Calculated properties

Q: What does PBEsol give for NiSi3V (P2/m)?
A: The net magnetization is 0.21 μ_B/atom.

Experiment gives Ga2S3 (monoclinic ordered metal-deficient zinc blende, Cc) a = 11.117 Å (Cc setting, powder XRD, on the paper's own axes). Experiment gives unstrained Ga2S3 (Cc) a density of 3.7 g/cm³.
Q: What does HSE06 give for alpha′-Ga2S3 (Cc) (+3.6% biaxial strain in the (001) plane)?
A: The a is 11.68 Å, the cell length b is 6.701 Å, the c-axis length is 7.051 Å, the density ρ is 3.346 g/cm3, the mean nearest-neighbour distance is 2.250 Å and the d_min(Ga–first shell) is 2.211 Å.

Task: estimate the PET-OMat-S (machine-learned potential) result for CoGe2Ir3 (P3m1).
Answer: B0 200 GPa

Q: What does r2SCAN give for Cs3NbO4 (Imm2)?
A: The V/N is 26.2 Å3/atom.

Task: estimate the PET-OMat-S (machine-learned potential) result for V5NiSi2 (P-4m2).
Answer: GH 72.95 GPa, modulus of elasticity (Hill average) 192.7 GPa, elastic stiffness constant C11 267.9 GPa, elastic stiffness constant C12 147.9 GPa, elastic stiffness constant C13 109.5 GPa and elastic stiffness constant C33 349.7 GPa

Q: What does PET-OMat-S (machine-learned potential) give for ErFeGa5 (P4/mmm)?
A: The softest optical mode frequency at q = 0 (negative if unstable) is 82.17 cm^-1.

Task: estimate the HSE06+D3 result for GaIn3Se3Te (R3m) (-1.6% uniaxial strain along [11-20]).
Answer: V/N 30.1 Å3/atom

Task: estimate the MACE-MPA-0 (machine-learned potential) result for Ba4C2N4Br2ICl (P1).
Answer: V/N 27.9 Å3/atom

Task: estimate the r2SCAN result for As4Ta3W (P-1).
Answer: DOS near EF (about ±0.4 eV) 0.378 states/eV per atom and energy relative to the Cc ordering 3.516 meV atom⁻¹

Task: estimate the vdW-DF-C09 result for BaP3 (P21/c).
Answer: calculated smallest valence-to-conduction band gap at the same k-point 1.272 eV

Task: estimate the HSE06 result for AgCuHgGeTe4 (C2) (C2 order).
Answer: DOS near EF (about ±0.4 eV) 0.236 states/eV per atom

Task: estimate the MACE-MPA-0 (machine-learned potential) result for AgAuCe2Si2 (P3m1) (remark: without LO-TO splitting).
Answer: highest optical phonon frequency at Γ 274 cm^-1

Task: estimate the BEEF-vdW result for CrSe2Te4W2 (P3m1) (no spin) (remark: doubtful: it includes the strain energy of another functional's geometry).
Answer: energy difference ΔE relative to the ferromagnetically initialised solution 199.1 meV per Cr atom

Task: estimate the LDA result for C3Ge5Si4 (Pm) (remark: doubtful: it includes the strain energy of another functional's geometry).
Answer: formation energy 0.42 eV atom⁻¹

Q: What does SCAN+rVV10 give for Mn2Sn (P-62m)?
A: The DOS near EF (about ±0.2 eV) is 0.646 states/eV per atom, the spin polarization near EF is -49.54 % and the largest local magnetic moment (spin contribution) is 3.520 μ_B.

Task: estimate the HSE06 result for Cu2PdSn (R3m) (at 2.5 GPa).
Answer: DOS near EF (about ±0.2 eV) 0.275 states/eV per atom

Task: estimate the r2SCAN result for BLuPRu2 (Cmcm).
Answer: V/N 14.6 Å3/atom

Task: estimate the PBEsol result for Fe4Ta4TiV3 (P2/m).
Answer: formation energy -0.24 eV atom⁻¹

Task: estimate the PET-OMat-S (machine-learned potential) result for Os3Pd4 (C2/m) (on the lattice of Fe3Pd4).
Answer: B0 307 GPa

Task: estimate the PET-OMat-S (machine-learned potential) result for As3Ga5NP (P1) (Cm order with 37% unlike pairs).
Answer: energy per atom referenced to the Cm-ordered phase with 42% unlike pairs 6.065 meV atom⁻¹

Q: What does MACE-MPA-0 (machine-learned potential) give for MnNiPdPt (P2/m)?
A: The B0 is 172 GPa.

When unstrained O2Si (C2/c) is measured, the volume is 12.67 Å³/atom (298 K, diffraction).
Q: What does SevenNet-0 (machine-learned potential) give for moganite (O2Si) (-3% uniaxial strain along [100])?
A: The V/N is 13.5 Å3/atom.

Task: estimate the rMGGAC result for F2O2Te (P4/mmm).
Answer: median optical transition energy 11.80 eV

Experiment gives GeN2Zn (Pna21) a highest zone-centre phonon of 785.9 cm⁻¹ (single crystal, polarized micro-Raman).
Task: estimate the PET-OMAD-S (machine-learned potential) result for GeN2Zn (R-3m) (remark: without LO-TO splitting).
Answer: highest optical phonon frequency at Γ 882 cm^-1